B4 zinc monoxide, at 12 GPa | PBEsol (remark: without LO-TO splitting) | highest phonon wavenumber at q = 0 (without LO–TO splitting) 589 cm⁻¹; vs experimental value: ZnO (P63mc): highest zone-centre phonon = 552 cm⁻¹ (the silent B1 mode, at 10 K, by inelastic neutron scattering, on a single crystal)
CrB-type nickel monoboride, +3% biaxial (001) strain at constant perpendicular cell length | PET-MAD-S 1.6 (machine-learned potential) | lowest optical phonon frequency at Γ (imaginary shown as negative) 157.7 cm⁻¹
dilithium cyanamide (Li2CN2) (#139), under +5.4% shear between [100] and [001] | HSE06@PBE | computed smallest direct gap 4.868 eV
yttrium diboride (YB2) (#191), lattice parameters set to ScB2 values | PBEsol | ρab (phonon-limited, 300 K) 15.10 μΩ cm | ρc (phonon-limited, 300 K) 19.48 μΩ cm | electron-phonon coupling strength λ 0.690 | mean free path of electrons at 300 K 6.329 nm; vs experimental value: unstrained YB2 (AlB2 type, P6/mmm): resistivity = 39 μΩ cm (single crystal, in the basal plane); unstrained YB2 (phase not stated): resistivity = 39 μΩ cm (298 K, probably sintered sample)
cristobalite-type boron orthophosphate, at 1.5 GPa | PBE0@PBE | computed smallest direct gap 10.61 eV
CsCl-type PdMg | EAM (force field) | stiffness matrix element C11 93.05 GPa | stiffness matrix element C12 102.1 GPa | stiffness matrix element C44 72.27 GPa
BN (F-43m) | PBE+D2 | computed E_gap 4.48 eV; vs experimental value: band gap = 6.4 eV (cubic)
Ti2CGe MAX phase (#194), at 9 GPa | vdW-DF-cx (remark: doubtful) | DOS within ~0.2 eV of EF 0.363 states/eV per atom
Hg1 Li1 (#221), lattice parameters set to LiAg values | PBEsol | average distance from each atom to its closest neighbor 2.688 Å | ⟨dNN⟩ (Hg site, 8-fold coordination) 2.688 Å
B2 ZrRu (#221) | PBE | cell volume per atom 17.5 Å^3/atom; vs experimental value: volume = 17.21 Å³/atom (diffraction)
potassium lanthanum sulfide (KLaS2) (#166) | LDA | E_form -2.02 eV atom⁻¹
hexagonal Laves phase CaMg2 | PBEsol | cell volume per atom 27.6 Å^3/atom; vs experimental value: volume = 28.62 Å³/atom (diffraction)
germanium-II | PBEsol | ρ 6.576 g/cm³ | average distance from each atom to its closest neighbor 2.656 Å | lattice constant a 5.125 Å | c-axis lattice parameter 2.793 Å | d_min(Ge–any atom) 2.656 Å; vs experimental value: Ge (diamond cubic, Fd-3m): density = 5.323 g/cm³ (293 K)
face-centered cubic platinum, uniaxial [110] strain of -2.4%, laterally clamped | EAM (force field) | strain energy per atom 10.32 meV/atom | applied uniaxial stress (σ > 0 for tension) -9.468 GPa
zinc-blende boron monophosphide, at 5 GPa | PBE | K0 180 GPa; vs experimental value: BP (F-43m) at ambient pressure: bulk modulus = 172 GPa
Ge1 Si1 (#51), biaxially strained by -1.5% in the (001) plane | PBEsol | arithmetic mean of the Voigt and Reuss shear moduli 56.95 GPa | E_VRH 140.6 GPa | strain energy per atom 4.673 meV/atom | direction-averaged in-plane stress σip (positive for tension) -2.374 GPa | Poisson's ratio (Voigt–Reuss–Hill average) 0.234 | longitudinal wave velocity of the polycrystalline aggregate 6.400 km s⁻¹
Au1 Pd1 Sb1 Si1 (#156) | PET-OMAD-S (machine-learned potential) | E_form -0.17 eV atom⁻¹
aluminium (Al) (#225) | LDA | cell volume per atom 15.8 Å^3/atom; vs experimental value: volume = 16.41 Å³/atom (diffraction)
cubic barium difluoride | PBEsol (remark: without LO-TO splitting) | highest phonon wavenumber at q = 0 (without LO–TO splitting) 248 cm⁻¹; vs experimental value: highest zone-centre phonon = 240.9 cm⁻¹ (fluorite, single crystal, 300 K, Raman spectroscopy)
Al2 Ga1 N4 Sc1 (#166) | PET-OMat-S (machine-learned potential) | E_form -1.08 eV atom⁻¹
B1 C2 Sc2 (#139) | r2SCAN+rVV10 | cell volume per atom 11.8 Å^3/atom
half-Heusler LiCdP (F-43m) | PET-OMat-S+D3(BJ) (machine-learned potential) (remark: without LO-TO splitting) | highest phonon wavenumber at q = 0 (without LO–TO splitting) 303 cm⁻¹
antifluorite dilithium telluride | PBEsol | electron effective mass 0.34 mₑ
Pb1 Se2 Sn1 (#166) | PET-OMat-S (machine-learned potential) | cell volume per atom 28.9 Å^3/atom
C1 N1 Nb1 Zr1 (#156) | PBEsol | lowest optical phonon frequency at Γ (imaginary shown as negative) 189.6 cm⁻¹ | ρab (phonon-limited, 300 K) 27.90 μΩ cm | ρc (phonon-limited, 300 K) 13.40 μΩ cm | electron-phonon coupling strength λ 0.277 | mean free path of electrons at 300 K 12.28 nm
Ga1 In1 Sb2 (#21) | LDA | DOS within ~0.2 eV of EF 0.391 states/eV per atom | average Fermi velocity 10.69 10⁵ m/s | orientationally averaged unscreened plasma frequency 7.447 eV | direction-averaged resistivity scaling figure of merit (ρ0λ) 10.97 10⁻¹⁶ Ω m²
α-diplatinum silicide, at 6 GPa | PBEsol | lattice constant a 3.905 Å | c-axis lattice parameter 5.869 Å | ρ 15.52 g/cm³ | average distance from each atom to its closest neighbor 2.442 Å | shortest Si–neighbor distance in the first coordination shell 2.442 Å | longest Si–neighbour distance in the first coordination sphere 2.442 Å; vs experimental value: Pt2Si (I4/mmm) at ambient pressure: density = 16.268 g/cm³ (X-ray); Pt2Si (tetragonal, I4/mmm) at ambient pressure: a = 3.933, c = 5.91 Å
Al4 As1 P3 (#215) | B3LYP | computed E_gap 2.76 eV
wurtzite AlN (P63mc), +2% biaxial strain in the (0001) plane, other dimensions held | GLLB-SC | directional harmonic mean hole mass ⟨1/mh*⟩⁻¹ 0.707 mₑ
Al6 Cu1 W1 (#123) | PBEsol | DOS within ~0.2 eV of EF 0.639 states/eV per atom | arithmetic mean of the Voigt and Reuss shear moduli 27.62 GPa | E_VRH 76.96 GPa | stiffness matrix element C11 160.3 GPa | stiffness matrix element C12 118.3 GPa | stiffness matrix element C13 85.33 GPa
tetragonal silicon(IV) sulfide | GW (G₀W₀@PBE) | computed E_gap 4.29 eV
hcp hafnium metal (#194) | PBE | DOS within ~0.2 eV of EF 0.787 states/eV per atom | average Fermi velocity 3.713 10⁵ m/s